| Compound | Space group | Case | Theory | Remark | Result | measured |
|---|---|---|---|---|---|---|
| SnGeO4 | Pmn21 | +1.5% uniaxial strain along [100] | rigid-ion Morse (force field) | - | volume 10.7 Å³ per atom | - |
| Ba2F10Mg2Mn | C2/m, monoclinic | - | PBE+U | - | lattice constant a 18.65 Å; lattice constant b 5.982 Å; lattice constant c 8.265 Å; β of the conventional cell 111.3 ° | - |
| lanthanum aluminate (LaAlO3) | P3m1, trigonal | - | DFT (PBE) | - | volume 13.6 Å³ per atom | LaAlO3 (Pm-3m): volume = 11.11 Å³/atom (diffraction) |
| cesium hexafluoroarsenate (CsAsF6) | R-3, rhombohedral | at the lattice parameters of RbAsF6 | DFT (PBEsol) | without LO-TO splitting | highest zone-center phonon 665 cm⁻¹ | - |